First-principles data

Q: What does GGA-PBEsol give for Bi2Al4O9 in Pbam (temperature: 300)?
A: The lattice thermal conductivity κl parallel to c at T = 300 K from Boltzmann transport calculations with the PBEsol functional is 6.66 W/m·K.

As measured, BaIn2Sb4 (Pnma) has a thermal conductivity of 1.7 W/(m K) (298 K, total, ingot sample, p-type).
Task: estimate the GGA-PBEsol result for BaIn2Sb4 in Pnma, no. 62 (temperature: 300).
Answer: lattice thermal conductivity κl parallel to c at T = 300 K from Boltzmann transport calculations with the PBEsol functional 0.60 W/m·K

Task: estimate the GGA-PBEsol result for Ca3SnTe4 in P4/mmm, no. 123 (temperature: 300).
Answer: lattice thermal conductivity κl parallel to c at T = 300 K from Boltzmann transport calculations with the PBEsol functional 3.47 W/m·K

Experiment gives SrO (Fm-3m) a thermal conductivity of 12 W/(m K) (300 K).
Task: estimate the GGA-PBEsol result for rock-salt SrO in Fm-3m (temperature: 300).
Answer: lattice thermal conductivity κl parallel to c at T = 300 K from Boltzmann transport calculations with the PBEsol functional 11.51 W/m·K

Q: What does GGA-PBEsol give for Ag2InAlSe2S2 in C2, no. 5 (temperature: 300)?
A: The lattice thermal conductivity κl parallel to c at T = 300 K from Boltzmann transport calculations with the PBEsol functional is 0.68 W/m·K.

Q: What does GGA-PBEsol give for NaAlPH in P63mc (temperature: 300)?
A: The lattice thermal conductivity κl parallel to c at T = 300 K from Boltzmann transport calculations with the PBEsol functional is 2.40 W/m·K.

Q: What does GGA-PBEsol give for Cu2GaAlS4 in I-4, no. 82 (temperature: 300)?
A: The lattice thermal conductivity κl parallel to c at T = 300 K from Boltzmann transport calculations with the PBEsol functional is 10.46 W/m·K.

Q: What does GGA-PBEsol give for rock-salt MgSe in Fm-3m (temperature: 300)?
A: The lattice thermal conductivity κl parallel to c at T = 300 K from Boltzmann transport calculations with the PBEsol functional is 10.97 W/m·K.

Q: What does GGA-PBEsol give for BaTeS3 in Pnma, no. 62 (temperature: 300)?
A: The lattice thermal conductivity κl parallel to c at T = 300 K from Boltzmann transport calculations with the PBEsol functional is 0.55 W/m·K.

Task: estimate the GGA-PBEsol result for AgZn2InTe4 in I-42m, no. 121 (temperature: 300).
Answer: lattice thermal conductivity κl parallel to c at T = 300 K from Boltzmann transport calculations with the PBEsol functional 4.17 W/m·K

Task: estimate the GGA-PBEsol result for CsLiZnS2 in I-4m2, no. 119 (temperature: 300, grain: 50).
Answer: lattice thermal conductivity κl parallel to c at T = 300 K from Boltzmann transport calculations with the PBEsol functional 1.46 W/m·K

Task: estimate the GGA-PBEsol result for TiGeO4 in Cmmm, no. 65 (temperature: 300).
Answer: lattice thermal conductivity κl parallel to c at T = 300 K from Boltzmann transport calculations with the PBEsol functional 24.32 W/m·K

Experiment gives ZnSiAs2 (I-42d) a thermal conductivity of 14 W/(m K) (300 K).
Task: estimate the GGA-PBEsol result for chalcopyrite zinc silicon diarsenide (temperature: 300).
Answer: lattice thermal conductivity κl parallel to c at T = 300 K from Boltzmann transport calculations with the PBEsol functional 17.37 W/m·K

Task: estimate the GGA-PBEsol result for Cu2ZnGeTeS3 in P1 (temperature: 300).
Answer: lattice thermal conductivity κl parallel to c at T = 300 K from Boltzmann transport calculations with the PBEsol functional 7.07 W/m·K

Q: What does GGA-PBEsol give for spinel zinc rhodate (temperature: 300)?
A: The lattice thermal conductivity κl parallel to c at T = 300 K from Boltzmann transport calculations with the PBEsol functional is 45.16 W/m·K.

Q: What does GGA-PBEsol give for Ge(TeO3)2 in P2_1/c, no. 14 (temperature: 300)?
A: The lattice thermal conductivity κl parallel to c at T = 300 K from Boltzmann transport calculations with the PBEsol functional is 4.96 W/m·K.